DFT results

Calculations on FeSrNaF6 [P212121] with PBEsol yield a mean atomic volume of 14 Å³ per atom. In experiments on it, the volume is 14.51 Å³/atom (diffraction).
Calculations on ThCu2K2Te4 [C2/m] with r2SCAN yield a mean atomic volume of 31 Å³ per atom.